tetragonal ordered SnTe₀.₅S₀.₅ (P4/mmm, tetragonal) was studied in PBEsol (remark: without LO-TO splitting), where its ω_max(Γ) equals 111 cm⁻¹.
SnGe2O6 (C222) was studied in rigid-ion Morse (force field) (remark: without LO-TO splitting), where its ω_max(Γ) equals 1037 cm⁻¹.
trigonal CMo₃N₃Ti (P3m1, trigonal) was studied in PET-MAD-S 1.6 (machine-learned potential) (remark: without LO-TO splitting), where its ω_max(Γ) equals 611 cm⁻¹.
rhombohedral bismuth sulphide (Bi₂S₃) (R3̄m, rhombohedral) ((0001)-plane biaxial strain: -0.75%) was studied in optB88-vdW (remark: without LO-TO splitting), where its ω_max(Γ) equals 257 cm⁻¹.
triclinic ordered Sn₀.₂₅Si₀.₇₅O₂ (P1, triclinic) was studied in MACE-MPA-0 (machine-learned potential) (remark: without LO-TO splitting), where its ω_max(Γ) equals 1112 cm⁻¹.
Within PBE, cubic rubidium tin tribromide (RbSnBr₃) (Pm3̄m, cubic) ((111)-plane biaxial strain: -0.5%) (remark: without LO-TO splitting) is found to have an ω_max(Γ) of 39 cm⁻¹.
In experiments on unstrained TiO2 (P42/mnm), the highest zone-centre phonon is 828 cm⁻¹ (300 K, polarised Raman). rutile titanium(IV) oxide (biaxially strained by +1% in the (001) plane, cell otherwise fixed) was studied in MACE-MPA-0 (machine-learned potential) (remark: without LO-TO splitting), where its ω_max(Γ) equals 737 cm⁻¹.
Within PBEsol, cubic caesium hexachlorogermanate (Cs₂GeCl₆) (Fm3̄m, cubic) (remark: without LO-TO splitting) is found to have an ω_max(Γ) of 295 cm⁻¹.
Within PET-OMat-S+D3(BJ) (machine-learned potential), beta-anhydrous magnesium chloride ((0001)-plane biaxial strain: +0.5%) (remark: without LO-TO splitting) is found to have an ω_max(Γ) of 343 cm⁻¹.
tetragonal Fe₂MnPt₃ (P4/mmm, tetragonal) was studied in PET-OMat-S (machine-learned potential) (remark: without LO-TO splitting), where its ω_max(Γ) equals 241 cm⁻¹.
Within PBE, orthorhombic GeHfO₄ (Cmmm, orthorhombic) (uniaxially strained by -2.4% along [001], zero transverse strain) (remark: without LO-TO splitting) is found to have an ω_max(Γ) of 811 cm⁻¹.
Within SevenNet-0 (machine-learned potential), Zn3SSeTe (P3m1) (remark: without LO-TO splitting) is found to have an ω_max(Γ) of 198 cm⁻¹.